Computed values

We ran PET-MAD-S 1.6 (machine-learned potential) on TaNb$_2$ in Fd$\bar{3}$m, #227 and found that its bulk elastic modulus is 164 GPa.

When Laves phase RbBi$_2$ (using the KBi$_2$ cell parameters) is calculated with optB88-vdW (remark: doubtful), the near-Fermi-level density of states (DOS, window half-width ≈ 0.2 eV) is 0.315 states/eV per atom.

Measurements on YPd2Si2 (I4/mmm) find a = 4.128, c = 9.857 Å (powder, X-ray diffraction). We ran GGA-PBEsol on YPd$_2$Si$_2$ in I4/mmm, #139 and found that its D$_{calc}$ is 7.151 g/cm³, its mean nearest-neighbor separation is 2.525 Å, its a-axis lattice constant is 4.094 Å, its unit-cell parameter c is 9.916 Å and its mean distance between the palladium site and the 4 closest atoms is 2.436 Å.

In experiments on AgInO2 (R-3m), the volume is 14.63 Å³/atom (diffraction). When delafossite AgInO$_2$ in R$\bar{3}$m, #166 is calculated with PET-OMAD-S (machine-learned potential), the V/N is 14.7 Å^3/atom.

We ran GGA-PBEsol on MgGeN$_2$ in R3m, #160 (remark: doubtful: the gap is so narrow that the bands may be inverted) and found that its m$_h$* (harmonic average over directions) is 0.285 m_e.

When half-Heusler LiInGe is calculated with PET-OMAD-S (machine-learned potential), the formation energy is -0.26 eV atom⁻¹.

We ran optB86b-vdW on AlTaCN in P3m1, #156 and found that its formation energy is -0.59 eV atom⁻¹.

Experimentally, ZrC (Fm-3m) has a volume of 12.98 Å³/atom (298 K, diffraction). When rock-salt ZrC in Fm-3m is calculated with r²SCAN, the V/N is 13.1 Å^3/atom.

When NiRu in R$\bar{3}$m, #166 is calculated with GGA-PBEsol, the room-temperature resistivity is 10.5 micro-ohm cm.

We ran GGA-PBEsol on ordered Sn$_{0.25}$Si$_{0.75}$ in Fmm2, #42 ((001)-plane biaxial strain: +0.5%) and found that its S-wave velocity of the polycrystalline material is 3.165 km/s and its elastic Debye temperature θ$_D$ is 360.9 K.

Measurements on ScIr (Pm-3m) find a formation enthalpy of -180 kJ/mol (give or take 0.031, by direct synthesis calorimetry). We ran LAK on B2 ScIr and found that its formation energy is -1.21 eV atom⁻¹.

We ran LDA on HfSiC$_2$ in P3m1, #156 and found that its lowest optical-branch frequency at the BZ center (negative for an imaginary mode) is 162.3 cm⁻¹.